Q: What does HSE06 hybrid DFT give for a thin (100)-oriented layer of WTaO₄ (about 8 Å thick ({001} on the underlying tetragonal axes), with Mo for the outermost Ta)?
A: The calculated VBM–CBM gap is 0.0 eV.

Q: What does evGW0@r²SCAN give for gamma-InSe?
A: The calculated VBM–CBM gap is 1.4 eV.
As measured, it has a band gap of 1.29 eV (γ).

Q: What does HLE17 give for a thin (110)-oriented layer of Al₂SbBi (about 9 Å thick, with As for the outermost Bi)?
A: The calculated VBM–CBM gap is 1.3 eV.

Task: estimate the SOGGA result for Sn₃InIr₂Ca₂ (Cm, No. 8).
Answer: calculated VBM–CBM gap 0.0 eV

Q: What does HSE06 hybrid DFT give for Cs2Cd2OSe2 (P-1)?
A: The calculated VBM–CBM gap is 2.5 eV.

Q: What does HSEsol give for Pb₂CsCl₅ (100) (Immm, No. 71) (6.5 Å film)?
A: The calculated VBM–CBM gap is 3.9 eV.
Experiment gives bulk Pb2CsCl5 (I4/mcm) an optical gap of 4.46 eV (powder, diffuse reflectance onset).

Q: What does HSE06 hybrid DFT give for Cu₂Ce₂Mg (P4/mbm, No. 127)?
A: The calculated VBM–CBM gap is 0.0 eV.

Task: estimate the DFT (PBEsol) result for Mg4Sc6HfZr (I4/mmm).
Answer: calculated VBM–CBM gap 0.0 eV

Q: What does HISS give for SnSrO₃ (112̄0) (R3̄c, No. 167) (8.6 Å film)?
A: The calculated VBM–CBM gap is 3.8 eV.
When bulk SnSrO3 (perovskite, Pnma) is measured, the optical gap is 4.06 eV.

Task: estimate the HSE06 hybrid DFT result for Ni₃Sr₂ (101̄0) (P3̄m1, No. 164) (7.0 Å film).
Answer: calculated VBM–CBM gap 0.0 eV

Q: What does HSE06 hybrid DFT give for the (001) surface of Ba2VO4 (I4/mmm) (13.3 Å film)?
A: The calculated VBM–CBM gap is 2.0 eV.

Task: estimate the DFT (PBEsol) result for ordered AlP₀.₆Sb₀.₄ (100) (Imm2, No. 44) (4.1 Å film).
Answer: calculated VBM–CBM gap 1.8 eV